Calculated properties

- Sb2Se2Te in #160: r²SCAN+rVV10 a 4.114 Å, cell length c 29.60 Å [lab value: a = 4.112, c = 29.495 Å (diffraction)]
- AuInBi in #156, substitutional zinc impurity at the indium site (Zn_In) (site 1 of 3), 1 in every 12 substituted: r²SCAN a 4.652 Å, cell length c 12.57 Å, ⟨d⟩ from the doped site to its 10 NNs 3.184 Å, relative change in mean atomic volume -0.794 %
- Sr3Al2SnO9 in #164: r²SCAN a 5.493 Å, cell length c 6.746 Å
- CuAl2Ru2 in P4/m: r²SCAN a 6.563 Å, cell length c 3.055 Å, mass density 8.067 g/cm³, average nearest-neighbor distance ⟨d_NN⟩ 2.535 Å, average distance from Cu to its 14 nearest neighbors 2.761 Å
- CaLaAgTe3 in #11: r²SCAN a 9.050 Å, b-axis lattice constant 4.390 Å, cell length c 9.865 Å, mass density 5.814 g/cm³, average nearest-neighbor distance ⟨d_NN⟩ 3.020 Å, cell angle beta (conventional cell) 102.6 °
- HgTeO3 in #2: HSE06 a 6.349 Å, b-axis lattice constant 7.464 Å, cell length c 7.761 Å
- YBCO-124 (Ba2YCu4O8), Li substituting for Cu (site 1 of 2), 25% Li: r²SCAN a 3.849 Å, b-axis lattice constant 26.78 Å, cell length c 3.835 Å, ⟨d⟩ from the doped site to its 4 NNs 1.955 Å, relative change in mean atomic volume -1.699 %
- HfZrSSe3 in #164: r²SCAN+D3(BJ) a 3.738 Å, cell length c 24.44 Å
- Sn2GeSiO8 in #44, substitutional tungsten impurity at the tin site (W_Sn) (site 2 of 2), 1 in every 8 substituted: r²SCAN a 6.408 Å, b-axis lattice constant 6.442 Å, cell length c 5.989 Å, ⟨d⟩ from the doped site to its 6 NNs 2.011 Å, relative change in mean atomic volume -0.201 %
- Nb6WZn in #139, substitutional copper impurity at the zinc site (Cu_Zn), 1 in every 4 substituted: r²SCAN a 4.617 Å, cell length c 12.97 Å, ⟨d⟩ from the doped site to its 8 NNs 2.794 Å, relative change in mean atomic volume -0.345 %
- HfZrCoAs in P21/m: r²SCAN a 5.303 Å, b-axis lattice constant 3.669 Å, cell length c 7.546 Å, mass density 9.682 g/cm³, average nearest-neighbor distance ⟨d_NN⟩ 2.527 Å, cell angle beta (conventional cell) 109.5 °
- InGa3P3Sb in Pmm2: r²SCAN a 4.020 Å, b-axis lattice constant 8.165 Å, cell length c 5.705 Å
- CoPt3Cu3 in #160: GGA-PBEsol a 2.664 Å, cell length c 44.77 Å, mass density 15.11 g/cm³, average nearest-neighbor distance ⟨d_NN⟩ 2.554 Å, shortest interatomic distance 2.484 Å
- AlVO4 in #30, substitutional sulfur impurity at the oxygen site (S_O) (next to 2 Al and 1 V), 1 in every 16 substituted: HSE06 a 4.734 Å, b-axis lattice constant 4.512 Å, cell length c 5.623 Å, ⟨d⟩ from the doped site to its 3 NNs 2.329 Å, relative change in mean atomic volume 8.513 %
- chalcopyrite ZnSnAs2 in No. 122, Re-for-Sn substitution, 1 in 8: r²SCAN a 5.847 Å, cell length c 11.67 Å, ⟨d⟩ from the doped site to its 4 NNs 2.399 Å, relative change in mean atomic volume -1.458 %
- Hf2AsP in P63/mmc: GGA-PBEsol a 3.677 Å, cell length c 12.48 Å, mass density 10.52 g/cm³, average nearest-neighbor distance ⟨d_NN⟩ 2.588 Å, shortest interatomic distance 2.539 Å